Computed values

With DFT-r2SCAN, we obtain for the (010) surface of In2AlAsSb2 (Imm2) (13.2 Å film) an average nearest-neighbor distance of 2.636 Å, a film thickness measured between the outermost atomic centers of 11.50 Å and a minimum atomic pair distance r_min of 2.562 Å.
With r²SCAN+D3(BJ)-ATM, we obtain for Au replacing Ag (Au_{Ag}) (next to 12 Ag) in tetragonal Ag3Al4 (I4/mmm) (1 in 15) a mean density of states in a window of roughly ±0.4 eV centred on E_F of 0.286 states/eV per atom.
With PET-OMAD-S (machine-learned potential), we obtain for monoclinic Al5GaN6 (C2/m) a mean atomic volume of 8 Å³/atom.
Calculations on monoclinic ordered Mg0.5Cd0.5I2 (P21/m) with PBE+D3(BJ) (remark: doubtful) yield a m_h* (harmonic average over directions) of 1.465 m_0.
With DFT-PBEsol, we obtain for ScTaGa2As2 (F222) a cell parameter a of 5.085 Å, a unit-cell edge length b of 8.753 Å, a c-axis length of 8.966 Å, a crystal density of 8.574 g/cc, an average nearest-neighbor distance of 2.670 Å and a minimum atomic pair distance r_min of 2.662 Å.
With DFT-PBE, we obtain for the (1 0 0) surface plane of tetragonal Li4AgCl5 (I4/mmm) (3.7 Å film) a calculated minimum direct band gap of 3.330 eV.
With HSE06@PBE, we obtain for a two-dimensional structure of As2Te3 an ionization potential of 4.7 eV.
With MEAM (force field), we obtain for the (10-10) surface of Ti (P6/mmm) (6.6 Å film) a surface energy σ of 2.8 J m-2. As measured, Ti (phase not stated) has a mean surface energy of 1.69 J/m² (at the melting point).
With DFT-PBE, we obtain for Ag replacing Rh (Ag_{Rh}) in rhombohedral RhCo3Si4 (R3) (under +1.6% of biaxial strain in the (0001) plane ({111} on the underlying cubic axes), 1 in 4) a calculated energy separation between the highest filled and lowest empty states of 0.000 eV.
With DFT-r2SCAN, we obtain for a neutral vacant N site (Va_{N}) (next to 3 Mg and 1 Sn) in rhombohedral MgSnN2 (R3m) (28-atom cell) a calculated width of the largest electronic gap close to E_F of 1.034 eV and a calculated energy separation between the highest filled and lowest empty states of 0.000 eV. In experiments on undoped MgSnN2 (alloy, Fm-3m), the band gap is 2.3 eV.
Calculations on Cl replacing S (Cl_{S}) (site 2 of 3) in 6H-ZnS (16.7% Cl) with DFT-r2SCAN yield a calculated width of the largest electronic gap close to E_F of 1.141 eV and a calculated energy separation between the highest filled and lowest empty states of 0.000 eV. Experiment gives undoped ZnS (6H, P63mc) a band gap of 3.84 eV.
Calculations on cubic CaSn3S4 (Pm-3m) with MACE-MPA-0+D3(BJ) (machine-learned potential) yield a mean atomic volume of 24 Å³/atom.